Computed values

formula	symmetry	system	method	remark	result	experiment
V4O7 (tetravanadium heptoxide)	P-1, triclinic	(120) slab	r2SCAN+U+rVV10	-	E_surf 1.2 J/m^2	-
CdAl2GeN4	I-42m	-	r2SCAN meta-GGA	-	bulk elastic modulus 189 GPa	-
α'-distrontium silicate	-	-	r2SCAN+rVV10	-	ρ 4.63 g cm⁻³; decomposition energy (negative if stable) 5 meV per atom; atomization energy per atom 6.22 eV/atom	density 4.506 g/cm³ (orthorhombic)
orthorhombic Gd2TiO5	-	-	HSE06 hybrid DFT	-	calculated smallest direct band-gap energy Eg,dir 5.25 eV; calculated band gap with SOC 5.13 eV	-
(110) In3AlAs4 surface	P-43m, cubic	-	r2SCAN+rVV10	-	electron affinity Eea calculated with a semilocal XC functional 4.34 eV; ionisation potential from a semi-local functional 5.26 eV	-
(001) VFe4Co surface	P4/mmm, tetragonal	-	r2SCAN meta-GGA	-	E_surf 2.9 J/m^2	-
Na3CuO2	P4_2/mnm, tetragonal	-	r2SCAN meta-GGA	-	mean atomic volume 17 Å³ per atom	-
(101) YB2C2 surface	P4/mbm, tetragonal	-	r2SCAN meta-GGA	-	E_surf 1.9 J/m^2	-
ErIrPb	P-62m, hexagonal	-	r2SCAN meta-GGA	4f moments left out	net spin moment 0.0 μB/atom	-
Mn2Ni	Pnma, orthorhombic	-	r2SCAN+rVV10	-	mean atomic volume 12 Å³ per atom	-
UCu5Al7	Imm2, orthorhombic	-	r2SCAN meta-GGA	-	formation energy -0.3 eV/atom	-
MgInAlTe4	I-4	-	HSE06 hybrid DFT	-	net spin moment 0.0 μB/atom	-
Fe2Co5Ni5	Pmm2, orthorhombic	-	r2SCAN meta-GGA	-	ρ 8.95 g cm⁻³; decomposition energy (negative if stable) 26 meV per atom; atomization energy per atom 4.75 eV/atom; Fermi-level density of states 0.57 per eV per atom	-
Mg3ZnSe4	P-43m	(211) surface	r2SCAN meta-GGA	-	E_surf 0.7 J/m^2	-
(10-10) SrZnOSe surface	P6_3mc, hexagonal	-	r2SCAN meta-GGA	on (10−10), next to O and Zn	energy barrier for H2 dissociation from the molecularly adsorbed state (r²SCAN) 0.73 eV; r2SCAN H2(g) dissociative chemisorption barrier 0.658 eV; E_ads(dissociated H2, adjacent fragments, r2SCAN) -0.52 eV; H2 dissociation TS energy (r2SCAN) 0.66 eV	-
HfTiN	P3m1	-	r2SCAN meta-GGA	-	bulk elastic modulus 176 GPa	-
Bi5CoFe4O15	R3c	-	r2SCAN meta-GGA	-	bulk elastic modulus 119 GPa	-
AlOF	Pnma	(101) surface	r2SCAN meta-GGA	-	valence band maximum below the vacuum level 9.4 eV	-
BiSc4Se3	Pmmm, orthorhombic	-	r2SCAN+rVV10	-	bulk elastic modulus 82 GPa	-
Ti7AgAl24	P4/mmm, tetragonal	-	r2SCAN meta-GGA	-	ρ 3.60 g cm⁻³; decomposition energy (negative if stable) 25 meV per atom; atomization energy per atom 4.17 eV/atom; Fermi-level density of states 0.33 per eV per atom	-
Fe5Ni	Cmmm, orthorhombic	-	r2SCAN+rVV10	-	largest atomic magnetic moment 3.01 μ_B; volume magnetization μ0M 2.46 T; magnitude of the spin polarisation P at the Fermi energy 49 %; lowest energy among non-FM spin configurations, referenced to FM 148 meV per magnetic atom	-
Lu2Si2O7 (lutetium disilicate)	P4_32_12, tetragonal	-	DD-r2SCANH with spin-orbit coupling	-	calculated band gap 8.7 eV	Lu2Si2O7 (C2/m): optical gap 7.15 eV (10 K, exciton peak in synchrotron VUV luminescence excitation)
Pd2ZnSi	Cmcm, orthorhombic	-	r2SCAN meta-GGA	-	calculated band gap 0.0 eV	-
HfSnO4	Cmmm, orthorhombic	-	r2SCAN meta-GGA	-	mean atomic volume 12 Å³ per atom	-